Computed values

When C2F6Hg2O6S2 (P-1) at ambient pressure is measured, the volume is 15.53 Å³/atom (diffraction).
Task: estimate the r²SCAN+D3(BJ) result for C2F6Hg2O6S2 (space group P-1) (at 6 GPa).
Answer: average volume per atom 12 Å³ per atom

Q: What does r2SCAN give for Fe2P-type Pt2Ge (space group P-62m)?
A: The average volume per atom is 15 Å³ per atom.